1. TaSnSe$_{4}$ (#164), +3% (0001) biaxial strain: SCAN calculated band gap 0.00 eV
2. SrFeRu$_{2}$O$_{6}$ (#225): DFT-PBE (remark: doubtful) calculated band gap 0.00 eV
3. Y$_{3}$ScO$_{6}$ (#156): DFT-r2SCAN calculated band gap 4.18 eV
4. YGe$_{2}$SbTe$_{5}$ (#156), +0.75% (0001) biaxial strain: rev-vdW-DF2 calculated band gap 0.47 eV
5. ordered HgS$_{0.25}$Se$_{0.75}$ (#156), same cell size and shape as Cd$_{4}$SSe$_{3}$: DFT (LDA) calculated band gap 0.00 eV
6. NiWO4 (P2/c), +0.75% biaxial strain in the (001) plane: mBJ calculated band gap 2.95 eV [lab value: NiWO4 (P2/c): optical gap = 3.0 eV (from a Tauc plot that assumes an indirect gap, at room temperature, by optical absorption, on a platelet of compacted powder)]
7. ordered Al$_{2}$Mg$_{0.5}$Zn$_{0.5}$O$_{4}$ (#216), +2% (111) biaxial strain: DFT-r2SCAN calculated band gap 4.60 eV
8. GeSiN$_{2}$O (#8), +1.5% (001) biaxial strain: BLYP calculated band gap 3.15 eV
9. Sc$_{2}$InN$_{3}$ (#164): DFT-HSE06 calculated band gap 2.14 eV
10. ordered ZnGa$_{1.5}$Al$_{0.5}$O$_{4}$ (#166): HSE06@PBE calculated band gap 4.63 eV
11. cubic InN, -4.5% (001) biaxial strain, out-of-plane dimension fixed: HSEsol calculated band gap 0.59 eV [lab value: unstrained InN (zincblende, F-43m): band gap = 0.61 eV (direct)]
12. Ba$_{2}$TiSnO$_{6}$ (#225): GW (G0W0 from PBE) calculated band gap 4.17 eV
13. Ta2WRu (P4/mmm): DFT-r2SCAN calculated band gap 0.00 eV
14. ordered Mg$_{0.5}$Zn$_{0.5}$O (#156), under uniaxial strain of -0.8% in the [0001] direction: r2SCAN+rVV10 calculated band gap 2.17 eV [lab value: Mg0.5Zn0.5O (alloy): band gap = 4.5 eV (film)]
15. ordered In$_{0.5}$Ga$_{1.5}$O$_{3}$ (#146), under uniaxial strain of -2.25% in the [0001] direction: PBE+D3(BJ) calculated band gap 2.15 eV [lab value: In0.5Ga1.5O3 (alloy, monoclinic beta-Ga2O3 type (dominant), C2/m): band gap = 4.55 eV (film)]
16. ordered Hf$_{0.25}$Zr$_{0.75}$Si (#6), shear strain of +2.4% between the [100] and [010] directions: MS2 calculated band gap 0.00 eV
17. Mn$_{4}$PtNi$_{5}$ (#123): DFT-r2SCAN calculated band gap 0.00 eV
18. AuAgMg$_{2}$ (#225): DFT-PBEsol calculated band gap 0.00 eV
19. NaLi$_{2}$F$_{3}$ (#10), +1% (010) biaxial strain, out-of-plane dimension fixed: HSE06@PBE calculated band gap 9.68 eV
20. Ge$_{2}$BiSb$_{3}$Te$_{8}$ (#6), -2.4% (001) biaxial strain: rev-vdW-DF2 (remark: doubtful: the gap is so narrow that the bands may be crossed or inverted) calculated band gap 0.04 eV
21. TaNbO$_{5}$ (#12), under uniaxial strain of +2% in the [010] direction: PBE0@PBE calculated band gap 4.24 eV
22. CdZrCSe (P3m1), +1% uniaxial strain along [0001]: DFT-HSE06 calculated band gap 1.54 eV
23. YMn2GeC (Cmcm, #63), spin-paired calculation: DFT-r2SCAN calculated band gap 0.00 eV
24. ordered RuGe$_{0.5}$Si$_{0.5}$ (#4), under uniaxial strain of +0.8% in the [010] direction: GW (G0W0 from PBE) (remark: doubtful: the step to a band edge, which was taken from another method's bands, may not hold here) calculated band gap 0.28 eV [lab value: unstrained RuGe0.5Si0.5 (alloy, P213): band gap = 0.2 eV (electrical transport)]